AM05 gives KCo2Zn9 (space group P6/mmm) (at 9 GPa) a calculated energy band gap of 0.00 eV.

PET-MAD-S 1.6+D3(BJ) (machine-learned potential) gives Zn5SSe4 (space group R3m) (-0.5% biaxial strain in the (0001) plane) a strain energy of 0.479 meV/atom and an average in-plane stress (tensile positive) of -0.704 GPa.

r²SCAN predicts that Al₂PSb (space group P3m1) has a density ρ of 3.471 g cm⁻³, an avg. NN distance rNN of 2.454 angstrom, a cell parameter a of 4.101 angstrom, a c of 6.790 angstrom and an Al-site bond length averaged over the 4 nearest neighbours of 2.528 angstrom.

PBEsol predicts that Al4PAs2Sb (space group Pmm2) (+2.4% uniaxial strain along [100], other dimensions held) has an avg. NN distance rNN of 2.459 angstrom, a shortest Sb–neighbor distance in the first coordination shell of 2.632 angstrom and a maximum first-shell bond length around antimony of 2.655 angstrom.

PBE gives TaNbP₂ (space group Imm2) an atomic volume of 15.9 A^3/atom.

PBE gives PbY₂ZrO₆ (space group R32) an electron band mass of 0.95 m0.

PET-MAD-S 1.6 (machine-learned potential) gives chalcopyrite CuGaTe₂ a Voigt–Reuss–Hill shear modulus of 24.20 GPa, a VRH-averaged elastic modulus E of 62.77 GPa, a c11 of 71.12 GPa, a c12 of 41.97 GPa, a c13 of 41.59 GPa and a c33 of 70.82 GPa. As measured, it has a Young's modulus of 60.4 GPa (chalcopyrite, ultrasound).

LDA predicts that NaBrF (space group I4/mmm) (under an applied pressure of 4.5 GPa) has an atomic volume of 16.1 A^3/atom.

r²SCAN predicts that W3MoO12 (space group Amm2) (-1.2% uniaxial strain along [010]) has a cell parameter a of 5.343 angstrom, a unit-cell parameter b of 10.49 angstrom, a c of 7.988 angstrom, a density ρ of 6.225 g cm⁻³, an avg. NN distance rNN of 1.817 angstrom and a shortest O–neighbor distance in the first coordination shell of 1.718 angstrom.

r²SCAN predicts that Pb5Se2Te3 (space group C2/m) (+1% biaxial strain in the (001) plane) has an electron band mass of 0.16 m0.

WC gives Pb₂ZrTiO₆ (space group I4mm) ((001) in-plane biaxial strain of +1.5%, no out-of-plane cell relaxation) a calculated energy band gap of 2.16 eV.

MS2 predicts that NaCl-type HgTe (under an applied pressure of 0.5 GPa) has a DOS near EF (about ±0.2 eV) of 0.524 states/eV per atom, an average electron speed at the Fermi level of 8.815 10⁵ m/s and a H − H(P3221) of 33.24 meV/atom.

PBEsol gives a 2D sheet of WMoTe₄ an avg. NN distance rNN of 2.702 angstrom, a thickness excluding van der Waals radii of 3.613 angstrom, a cell parameter a of 3.486 angstrom, a unit-cell parameter b of 6.039 angstrom and a Te-site bond length averaged over the 3 nearest neighbours of 2.704 angstrom.

LDA predicts that CoSi (space group Pm-3m) (in the RuSi lattice) has a DOS near EF (about ±0.2 eV) of 0.949 states/eV per atom, an average electron speed at the Fermi level of 2.533 10⁵ m/s, a spin polarization around the Fermi energy of -50.04 % and a maximum site-projected spin moment of 0.575 Bohr magnetons.

PBEsol gives cubic Laves phase Au₂Bi a heat of formation of -0.06 eV atom⁻¹.

mBJ predicts that GeCO₄ (space group C2) (under an applied pressure of 5 GPa) has a calculated energy band gap of 5.35 eV.

r²SCAN+D3(BJ) gives orthorhombic CuTe a cell parameter a of 3.194 angstrom, a unit-cell parameter b of 3.977 angstrom, a c of 7.040 angstrom, a density ρ of 7.099 g cm⁻³, an avg. NN distance rNN of 2.584 angstrom and a d_min(Cu–any atom) of 2.584 angstrom. In experiments on CuTe (Pmmn), a = 3.149, b = 4.086, c = 6.946 Å (on the paper's own axes) and the density is 7.09 g/cm³ (orthorhombic, 298 K).

HSE06@PBE predicts that CsO (space group Immm) (under an applied pressure of 1 GPa) has a calculated minimum direct energy gap of 3.398 eV.

PBE+D3(BJ) predicts that TaMo₂ReS₈ (space group P3m1) has a heat of formation of -0.90 eV atom⁻¹.

PBEsol predicts that InGaAlSb₃ (space group Cm) (initial structure: Cm (No. 8), variant 2) has a d_min(Ga–any atom) of 2.646 angstrom.

vdW-DF-cx gives Ba₃ZrSn₂O₉ (space group P4/mmm) an atomic volume of 14.6 A^3/atom.

BLYP gives Zn₂SSe (space group P3m1) an atomic volume of 23.5 A^3/atom.

PBE predicts that HfSnSe4 (space group P-4m2) (at 1.5 GPa) has a DOS near EF (about ±0.2 eV) of 0.205 states/eV per atom.

PET-OMAD-S (machine-learned potential) gives ZnTlGaO₄ (space group R3m) (uniaxial strain ε = +2% along [11-20]) a strain energy of 1.753 meV/atom and a tension-positive uniaxial stress of 2.267 GPa.

PBE predicts that B₂NSb (space group P-4m2) has a heat of formation of 0.65 eV atom⁻¹.

HSE03 gives paraelectric LiNbO₃ a calculated energy band gap of 3.54 eV. In the lab, LiNbO3 (R3c) shows an optical gap of 3.78 eV.

HSE06@PBE gives a 2D sheet of HfZrS₄ (+0.8% uniaxial strain along the shortest lattice vector) an EA of 4.84 eV.

HSE06 predicts that HfPtS₄ (space group P2/m) ((100) in-plane biaxial strain of +2%, no out-of-plane cell relaxation) has a calculated energy band gap of 1.30 eV.

LDA predicts that Au₂Zn (space group Fd-3m) has a heat of formation of 0.26 eV atom⁻¹.

LDA gives Sn2PbSi (space group P21/m) (remark: without LO-TO splitting) a highest optical phonon frequency at Γ of 337 cm^-1.

PBEsol gives Co (space group Fm-3m) a c12 of 192.6 GPa, a c44 of 162.6 GPa, a maximum site-projected spin moment of 1.612 Bohr magnetons, a Poisson's ratio (Hill) of 0.293, a longitudinal sound speed in the polycrystalline material of 6.421 km s⁻¹ and a polycrystalline transverse sound velocity of 3.474 km s⁻¹. As measured, Co (Fm-3m) has a C12 of 160 GPa (298 K), a C44 of 92 GPa (298 K) and a Poisson's ratio of 0.337 (β (fcc), 298 K). As measured, Co (P63/mmc) has a transverse speed of sound of 3.04 km/s. As measured, Co (cubic close-packed (fcc), nanocrystalline, Fm-3m) has an ordered moment of 1.8 μB (film, 21.6 nm, for Co, 300 K, SQUID magnetometry). As measured, Co (hcp, P63/mmc) has a longitudinal speed of sound of 5798 m/s (polycrystal).

PBE predicts that In₂AlAsSb₂ (space group Imm2) (-4.5% (001) biaxial strain) has an atomic volume of 30.4 A^3/atom.